With PET-OMat-S (machine-learned potential), we obtain for orthorhombic IrNiGeSi in Pmc2_1 (+1.2% [001] uniaxial strain) a volume of 14 Å³ per atom. With DFT (r2SCAN), we obtain for B2 YAu a volume of 23 Å³ per atom. Experiment gives it a volume of 22.54 Å³/atom (diffraction). Calculations on L12 MnNi3 in Pm-3m with DFT (PBEsol) yield a volume of 11 Å³ per atom. Measurements on it find a volume of 11.60 Å³/atom (diffraction). With BKS (force field), we obtain for SiO2 in P6222 (+1.5% biaxial strain in the (10-10) plane) a volume of 14 Å³ per atom. Experiment gives unstrained SiO2 (P6222) a volume of 13.23 Å³/atom (diffraction). Calculations on tetragonal SiSn in I-4m2 with DFT (PBEsol) yield a volume of 21 Å³ per atom. With PBE+U, we obtain for cubic Eu12Zn6Ge in Im-3 a volume of 33 Å³ per atom. Calculations on tetragonal LaVO4 in I41/amd (+3% biaxial strain in the (100) plane) with PET-OMat-S (machine-learned potential) yield a volume of 16 Å³ per atom. Experimentally, unstrained LaVO4 (P21/c) has a volume of 13.91 Å³/atom (diffraction). With GFN1-xTB (tight binding), we obtain for SbB5N6 in P3m1 a volume of 7 Å³ per atom. With SevenNet-0 (machine-learned potential), we obtain for ScZn2 in P6/mmm (at 3 GPa) a volume of 17 Å³ per atom. With PET-OMat-S (machine-learned potential), we obtain for La2Pd2ZnSn in Pc a volume of 24 Å³ per atom. Calculations on monoclinic Ge3SiO8 in P2/m with CHGNet 0.3.0+D3(BJ) (machine-learned potential) yield a volume of 9 Å³ per atom. Calculations on trigonal SnSi2CGe2 in P3m1 (+1% (0001) biaxial strain) with DFT (r2SCAN) yield a volume of 20 Å³ per atom. With PBE+D3(BJ), we obtain for ZrMo3S8 in Pmm2 a volume of 18 Å³ per atom. With DFT (PBEsol), we obtain for hexagonal NaMgP in P6_3mc a volume of 25 Å³ per atom. With PBE+D3(BJ), we obtain for tetragonal KCuH3 in I4/mcm (+2.4% [110] uniaxial strain) a volume of 11 Å³ per atom. With DFT (PBE), we obtain for 2H-gallium monophosphide a volume of 21 Å³ per atom. When GaP (F-43m) is measured, the volume is 20.24 Å³/atom (diffraction). Calculations on orthorhombic Cu2SeBr2 in Pmmm (at p = 1 GPa) with r2SCAN+D3(BJ) yield a volume of 25 Å³ per atom. With PET-OMAD-S (machine-learned potential), we obtain for orthorhombic magnesium cobaltite in Pmmn (-3.6% (100) biaxial strain) a volume of 9 Å³ per atom. With DFT-LDA, we obtain for tetragonal Mo5Ge3 in I4/mcm a volume of 15 Å³ per atom. With PET-OMat-S (machine-learned potential), we obtain for orthorhombic Ag2PbGeTe4 in Ama2 (-2.4% (001) biaxial strain) a volume of 32 Å³ per atom. With PET-MAD-S 1.6+D3(BJ) (machine-learned potential), we obtain for monoclinic NaSb in P2_1/c (-0.8% (100) biaxial strain) a volume of 28 Å³ per atom. Experiment gives unstrained NaSb (P21/c) a volume of 29.80 Å³/atom (diffraction). With GFN1-xTB (tight binding), we obtain for orthorhombic AlB5N6 in Amm2 (remark: doubtful: it relaxed to a cell whose proportions differ from the given one's by over 8%) a volume of 11 Å³ per atom. With DFT (PBE), we obtain for tetragonal Sr2RuSnO6 in I4/m (remark: not the ground state) a volume of 13 Å³ per atom. Calculations on orthorhombic NbNiSi4 in F222 (at p = 4 GPa) with PET-MAD-S 1.6 (machine-learned potential) yield a volume of 13 Å³ per atom. With DFT (PBE), we obtain for tetragonal Ba2ZrTiO6 in P4/mmm (at p = 8 GPa) a volume of 13 Å³ per atom. With SevenNet-0 (machine-learned potential), we obtain for ZnS in P3m1 (-3.6% uniaxial strain along [0001]) a volume of 20 Å³ per atom. Experimentally, unstrained ZnS (10-layer polytype, P63mc) has a volume of 19.76 Å³/atom (diffraction). With rigid-ion Morse (force field), we obtain for ferroelectric orthorhombic zirconium(IV) oxide (-3% [010] uniaxial strain) a volume of 11 Å³ per atom. In experiments on unstrained ZrO2 (Pca21), the volume is 11.28 Å³/atom (diffraction). Calculations on hexagonal W2SbP2 in P6_3/mmc with rev-vdW-DF2 yield a volume of 17 Å³ per atom. Calculations on hexagonal cadmium(II) telluride in P6_3mc with DFT (PBE) yield a volume of 36 Å³ per atom. Experimentally, CdTe (F-43m) has a volume of 34.01 Å³/atom (diffraction). With MACE-MPA-0 (machine-learned potential), we obtain for monoclinic SnGeTe2 in C2 a volume of 31 Å³ per atom. With DFT (r2SCAN), we obtain for monoclinic Ni3In2Sb2 in C2/m a volume of 18 Å³ per atom. With SevenNet-0 (machine-learned potential), we obtain for orthorhombic Zn3Pt3Si2 in Pmmm (at p = 12 GPa) (remark: doubtful: it relaxed to a cell whose proportions differ from the given one's by over 8%) a volume of 14 Å³ per atom.